First-principles data

formula	symmetry	system	functional	remark	result	lab value
MoN	P63/mmc	-	r2SCAN	-	D(E) averaged from about 0.2 eV below to about 0.2 eV above E_F 0.357 states/eV per atom; G_VRH 219.4 GPa; Hill Young's modulus E_H 549.8 GPa; stiffness matrix element C11 622.5 GPa; stiffness matrix element C12 228.3 GPa; stiffness matrix element C13 221.1 GPa	MoN (P63mc): shear modulus = 190 GPa (ultrasonic sound velocities)
Ga₄Al₄Se₇S	P3m1	-	PET-MAD-S 1.6+D3(BJ) (machine-learned potential)	without LO-TO splitting	top zone-centre optical mode 446 1/cm	-
Hf₂Cu₂GeSiSb₂	P-4m2	-	r2SCAN	-	crystal density 9.396 g/cm3; nearest-neighbor distance averaged over all atoms 2.704 angstrom; a 3.801 angstrom; length of lattice vector c 10.13 angstrom; mean Hf-site bond distance (CN = 8) 2.870 angstrom	-
Ta₂Ir₅Mn	Amm2	-	r2SCAN	-	D(E) averaged from about 0.2 eV below to about 0.2 eV above E_F 0.428 states/eV per atom; near-E_F spin polarization 4.45 %; largest local spin magnetic moment μ_spin 3.334 μ_B	-
CdHg₂Zn₂Te₅	R3m	-	Stillinger-Weber (force field)	-	wavenumber of the lowest-lying optical phonon at the Brillouin zone centre (negative if imaginary) 12.85 1/cm	-
karrooite (MgTi2O5)	Cmcm	-	r2SCAN	-	ΔE_f -3.3 eV per atom	formation enthalpy = -2509 kJ/mol, or -3.251 eV/atom (298 K, NIST-JANAF thermochemical tables)
CoSi₄O₁₀	P4/ncc	-	rVV10+U+SOC	-	magnetic moment 0.2 μB/atom	-
Co2Ga2Se5	P-3m1	-	BEEF-vdW	-	D(E) averaged from about 0.2 eV below to about 0.2 eV above E_F 0.245 states/eV per atom; near-E_F spin polarization 81.42 %; largest local spin magnetic moment μ_spin 1.049 μ_B	-
HgSnSeTe	R3m	-	RPA@r2SCAN	-	ΔE_f -0.2 eV per atom	-
HgFeRh₄Al₂	P4/mmm	-	optB88-vdW	-	D(E) averaged from about 0.2 eV below to about 0.2 eV above E_F 0.315 states/eV per atom; near-E_F spin polarization -35.95 %; largest local spin magnetic moment μ_spin 3.139 μ_B	-
C₁₄H₁₈Ag₂Cl₄N₂	C2/m	+3% biaxial strain in the (001) plane, other dimensions held	r2SCAN+D3(BJ)	doubtful	conduction-band effective mass 1.43 m_e	-
WSnS₂Se₂	P3m1	-	r2SCAN+rVV10	-	ΔE_f -0.4 eV per atom	-
TiNb5B3	R3	-	r2SCAN	-	ΔE_f -0.3 eV per atom	-
CrFe₃PtNi	Pm	-	MACE-MPA-0 (machine-learned potential)	-	bulk modulus B_0 155 GPa	-
HgMnBr₆	C2/m	-	LDA	-	largest local spin magnetic moment μ_spin 2.850 μ_B	-
zinc blende BN	-	-1% biaxial strain in the (111) plane	PET-OMat-S (machine-learned potential)	-	strain energy per atom 3.819 meV/atom; average in-plane stress (tensile positive) -10.46 GPa	-
Ti4P5	I4/m	-	LDA	-	D(E) averaged from about 0.2 eV below to about 0.2 eV above E_F 0.425 states/eV per atom	-
Nb2CoNiSi2	R-3m	-	PBEsol	-	bulk modulus B_0 180 GPa	-
Hf3FeCo2	P4/mmm	-	MS0	-	calculated band gap 0.0 eV	-
Ga6IrTeSe	P-62c	-	PBEsol	-	ΔE_f -0.2 eV per atom	-
Ge₃ZnS₄	R-3m	-	PET-MAD-S 1.6 (machine-learned potential)	-	V/N 19 Å^3/atom	-
Ca₂Rh₃Zn	R-3m	-1% uniaxial strain along [0001]	PBEsol	-	D(E) averaged from about 0.2 eV below to about 0.2 eV above E_F 0.862 states/eV per atom; strain energy per atom 0.890 meV/atom; uniaxial normal stress (compression negative) -1.679 GPa	-
VNi₂Si₂	I4/mmm	-	HSE06	-	D(E) averaged from about 0.2 eV below to about 0.2 eV above E_F 0.253 states/eV per atom; near-E_F spin polarization -34.53 %; largest local spin magnetic moment μ_spin 1.360 μ_B	-
Mo₃Te₄	R-3	+1.6% biaxial strain in the (11-20) plane	PBEsol	-	strain energy per atom 2.001 meV/atom; average in-plane stress (tensile positive) 0.825 GPa	-